DFT results

1. FeRuBi₂O₆ (space group #146), under biaxial strain of -0.5% in the (0001) plane: GGA-PBEsol volume 12.1 Å³ per atom
2. CuAu-ordered InGaSb₂: MS2 volume 31.3 Å³ per atom
3. HgCd₄Te₅ (space group #44), ε_[100] = +0.5%, uniaxial: Stillinger-Weber (force field) volume 34.0 Å³ per atom
4. LaLuAl2O6 (space group Fm-3m): r²SCAN volume 10.3 Å³ per atom
5. AlBiO₃ (space group #155): MACE-MPA-0 (machine-learned potential) volume 12.5 Å³ per atom
6. Rh2O3 (space group R-3c), -0.75% biaxial strain in the (10-10) plane: GGA-PBE volume 10.8 Å³ per atom
7. L12 Pd₃Ni: EAM (force field) volume 14.0 Å³ per atom
8. PdSn (space group P63/mmc): LAK volume 21.6 Å³ per atom; vs experiment: PdSn (Pnma): volume = 18.74 Å³/atom (diffraction)
9. PbGeCO (space group #156): r²SCAN volume 16.5 Å³ per atom
10. smithsonite (ZnCO3) (space group R-3c): MACE-MPA-0 (machine-learned potential) volume 9.9 Å³ per atom; vs experiment: volume = 9.39 Å³/atom (diffraction)
11. Si₂GeO₆ (space group #21): PET-OMAD-S (machine-learned potential) volume 14.7 Å³ per atom
12. NbZr2CN2 (space group Immm): GGA-PBEsol volume 11.7 Å³ per atom
13. cubic CdS (space group #216), under 2 GPa: GGA-PBE volume 25.6 Å³ per atom; vs experiment: CdS (F-43m) at ambient pressure: volume = 24.81 Å³/atom (diffraction)
14. C16 NiZr₂: LDA volume 17.2 Å³ per atom; vs experiment: volume = 18.32 Å³/atom (diffraction)
15. GeSi₃C₃Sn (space group #156), under 9 GPa: r²SCAN volume 13.3 Å³ per atom
16. In₄BP₄As (space group #44): GGA-PBE volume 23.6 Å³ per atom
17. InAlO₃ (space group #167), under biaxial strain of +2% in the (0001) plane: MACE-MPA-0 (machine-learned potential) volume 10.5 Å³ per atom
18. Ga₂In₂SeTe₃ (space group #42), under 3 GPa: LDA volume 25.2 Å³ per atom
19. Ti₂Y₂O₅S₂ (space group #139), under 8 GPa: GGA-PBEsol volume 13.9 Å³ per atom
20. Pb₃CuZr₅ (space group #193), under biaxial strain of +0.5% in the (0001) plane: MACE-MPA-0 (machine-learned potential) volume 22.4 Å³ per atom
21. tetragonal GeS₂ (space group #122), under biaxial strain of -0.5% in the (110) plane: GGA-PBEsol volume 23.3 Å³ per atom; vs experiment: unstrained GeS2 (I-42d): volume = 22.88 Å³/atom (diffraction)
22. CoPtOSe (space group #160): GGA-PBE volume 14.3 Å³ per atom
23. HgCsBr₃ (space group #221): r²SCAN volume 35.3 Å³ per atom; vs experiment: volume = 38.42 Å³/atom (diffraction)
24. InGe (space group I-4m2): GGA-PBEsol volume 22.1 Å³ per atom
25. NbTaAl₂O₈ (space group #44): PET-OMat-S (machine-learned potential) volume 10.7 Å³ per atom
26. GeSb₂Se₂Te₂ (space group #160): rev-vdW-DF2 volume 28.5 Å³ per atom
27. NbNaO₃ (space group #221): GGA-PBEsol volume 12.3 Å³ per atom; vs experiment: volume = 12.24 Å³/atom (diffraction)
28. MoRu (space group P-6m2), +2.4% biaxial strain in the (0001) plane: LDA volume 14.5 Å³ per atom
29. In₂Ni (space group #225): LAK volume 21.0 Å³ per atom
30. Ti₃HfO₈ (space group #21), ε_[100] = +1.5%, uniaxial: SevenNet-l3i5 (machine-learned potential) volume 12.4 Å³ per atom
31. HfZrO₄ (space group #115): MACE-MPA-0 (machine-learned potential) volume 11.5 Å³ per atom
32. zinc-blende SnGe: LDA volume 28.3 Å³ per atom